Calculated properties

Compound; Symmetry; System; Functional; Remark; Result; lab value
Rh3MnHf4; P4/mmm; under uniaxial strain of +0.8% in the [110] direction; DFT-PBEsol; -; "density of states within about 0.2 eV of the Fermi energy 0.701 states/eV per atom; energy difference ΔE with respect to the unstrained lattice 0.473 meV per atom; uniaxial tensile stress (negative in compression) 0.656 GPa"; -
Mn3Sn; Fm-3m; -; rVV10; "not the ground state; doubtful"; "density of states within about 0.2 eV of the Fermi energy 0.792 states/eV per atom; mean Fermi velocity ⟨vF⟩ 1.641 10⁵ m/s; spin polarization P close to the Fermi level 97.10 %; maximum site-projected spin moment 3.021 μB; E_MCA (positive: easy axis, negative: easy plane) 0.000 meV per atom; magnetocrystalline anisotropy energy per unit volume (positive values favor an easy axis) 0.000 MJ/m³"; Mn3Sn (P63/mmc): ordered moment 3 μB (for Mn, by neutron diffraction)
Al5Ni4Co; P3m1; 2 GPa; DFT-r2SCAN; -; "density of states within about 0.2 eV of the Fermi energy 0.568 states/eV per atom; spin polarization P close to the Fermi level -26.33 %; maximum site-projected spin moment 1.550 μB"; -
ZrCu2Ga; P63/mmc; -; TPSS; -; density of states within about 0.2 eV of the Fermi energy 0.450 states/eV per atom; -
W3Ta5; R32; under uniaxial strain of +1% in the [0001] direction; DFT-PBEsol; -; "density of states within about 0.2 eV of the Fermi energy 1.087 states/eV per atom; energy difference ΔE with respect to the unstrained lattice 0.687 meV per atom; uniaxial tensile stress (negative in compression) 1.142 GPa"; -
W2FeB2; P4/mbm; +0.5% uniaxial strain along [001]; PBEsol+SOC; -; "density of states within about 0.2 eV of the Fermi energy 0.504 states/eV per atom; maximum site-projected spin moment 1.504 μB; largest absolute orbital contribution to an atom's magnetic moment 0.104 μB"; -
Ni4Nb; I4/m; -; DFT-r2SCAN; -; "density of states within about 0.2 eV of the Fermi energy 1.150 states/eV per atom; modulus of rigidity (Hill average) 77.47 GPa; VRH-averaged elastic modulus E 208.6 GPa; elastic stiffness coefficient c11 309.9 GPa; elastic stiffness coefficient c12 173.2 GPa; elastic stiffness coefficient c13 194.2 GPa"; -
Al4In2YNd; P4/mmm; -; DFT-PBEsol; -; "density of states within about 0.2 eV of the Fermi energy 1.014 states/eV per atom; spin polarization P close to the Fermi level 55.82 %; maximum site-projected spin moment 3.199 μB"; -
Fe4Sc2SiGeC2; Amm2; -; DFT-r2SCAN; doubtful: the average over energy may be far from the value at the Fermi level itself, and can even change the other way; density of states within about 0.2 eV of the Fermi energy 0.789 states/eV per atom; -
Hf4Si2GeZn; P-6m2; -; DFT-HSE06; -; "density of states within about 0.2 eV of the Fermi energy 0.469 states/eV per atom; modulus of rigidity (Hill average) 33.74 GPa; VRH-averaged elastic modulus E 91.64 GPa; elastic stiffness coefficient c11 124.7 GPa; elastic stiffness coefficient c12 92.97 GPa; elastic stiffness coefficient c13 94.12 GPa"; -
In2AlMnBa; P4/mmm; -; rMS-RPBEl; -; density of states within about 0.2 eV of the Fermi energy 0.436 states/eV per atom; -
AlInNAs; R3m; -; DFT-r2SCAN; -; density of states within about 0.2 eV of the Fermi energy 0.081 states/eV per atom; -
Mn6FeInO2; Fm-3m; -3.6% biaxial strain in the (001) plane, other dimensions held; DFT-PBEsol; -; "density of states within about 0.2 eV of the Fermi energy 0.928 states/eV per atom; spin polarization P close to the Fermi level -2.18 %; maximum site-projected spin moment 2.838 μB; energy difference ΔE with respect to the unstrained lattice 28.70 meV per atom; average of the two in-plane principal stresses (tension taken as positive) -11.58 GPa"; -
Ru5Nb4Ta; P2/m; +2.4% uniaxial deformation along [001], cell otherwise fixed; vdW-DF-cx; -; density of states within about 0.2 eV of the Fermi energy 0.689 states/eV per atom; -
Ru4CoAu4; I4/mmm; -2.4% biaxial strain in the (100) plane; DFT-HSE06; -; "density of states within about 0.2 eV of the Fermi energy 0.488 states/eV per atom; spin polarization P close to the Fermi level 5.13 %; maximum site-projected spin moment 2.522 μB"; -
Sc4AuCu2Ga; R-3m; -; HSEsol; -; density of states within about 0.2 eV of the Fermi energy 0.525 states/eV per atom; -
AlCuSeTe; R3m; -; DFT-r2SCAN; -; "density of states within about 0.2 eV of the Fermi energy 0.184 states/eV per atom; mean Fermi velocity ⟨vF⟩ 3.266 10⁵ m/s"; -
WNb2Hf2C5; R3m; -; r2SCAN+SOC; -; density of states within about 0.2 eV of the Fermi energy 0.257 states/eV per atom; -
TaGe; F-43m; -; mBEEF; -; "density of states within about 0.2 eV of the Fermi energy 0.746 states/eV per atom; mean Fermi velocity ⟨vF⟩ 4.130 10⁵ m/s"; -
CuMnZr4; P4/mmm; -; optB86b-vdW; -; density of states within about 0.2 eV of the Fermi energy 1.082 states/eV per atom; -
CoMn3Y2Si4; P-4m2; -; DFT-PBEsol; -; "density of states within about 0.2 eV of the Fermi energy 0.692 states/eV per atom; spin polarization P close to the Fermi level -41.44 %; maximum site-projected spin moment 2.035 μB"; -
ZrMo2Se4Te2; Cm; -; HISS; -; density of states within about 0.2 eV of the Fermi energy 0.337 states/eV per atom; -
Ce2GeCl2; P-3m1; 4 GPa; r2SCAN+D3(BJ); -; "density of states within about 0.2 eV of the Fermi energy 3.467 states/eV per atom; spin polarization P close to the Fermi level 93.27 %; maximum site-projected spin moment 0.762 μB"; -
IrSb; P63mc; -; r2SCAN+SOC; -; "density of states within about 0.2 eV of the Fermi energy 0.470 states/eV per atom; mean Fermi velocity ⟨vF⟩ 6.644 10⁵ m/s; relative energy vs. the P63/mmc polymorph 429.9 meV per atom"; -
cubic perovskite NbBaO3; -; (111) in-plane biaxial strain of +0.5%; rSCAN; -; density of states within about 0.2 eV of the Fermi energy 0.255 states/eV per atom; -
NpAsTe; P4/nmm; -; BEEF-vdW; -; "density of states within about 0.2 eV of the Fermi energy 1.774 states/eV per atom; spin polarization P close to the Fermi level 89.18 %; maximum site-projected spin moment 3.719 μB"; -
Sn2AgNi; P21/m; under uniaxial strain of -1.5% in the [010] direction; HSE12; -; density of states within about 0.2 eV of the Fermi energy 0.273 states/eV per atom; -
CuPtCo2; Pmmm; -; DFT-HSE06; -; "density of states within about 0.2 eV of the Fermi energy 0.346 states/eV per atom; spin polarization P close to the Fermi level -41.75 %; maximum site-projected spin moment 2.227 μB"; -
AlCo3Pt; Imm2; -; PBEsol+SOC; -; "density of states within about 0.2 eV of the Fermi energy 0.898 states/eV per atom; maximum site-projected spin moment 1.625 μB; largest absolute orbital contribution to an atom's magnetic moment 0.079 μB"; -
CaCuO2; P21/m; at 2 GPa; DFT-r2SCAN; -; density of states within about 0.2 eV of the Fermi energy 0.229 states/eV per atom; -
Os2B3; P63/mmc; -; DFT (LDA); -; density of states within about 0.2 eV of the Fermi energy 0.181 states/eV per atom; -
Mn2LuSi2; I4/mmm; -; vdW-DF2; -; "density of states within about 0.2 eV of the Fermi energy 0.572 states/eV per atom; spin polarization P close to the Fermi level -6.56 %; maximum site-projected spin moment 1.998 μB"; -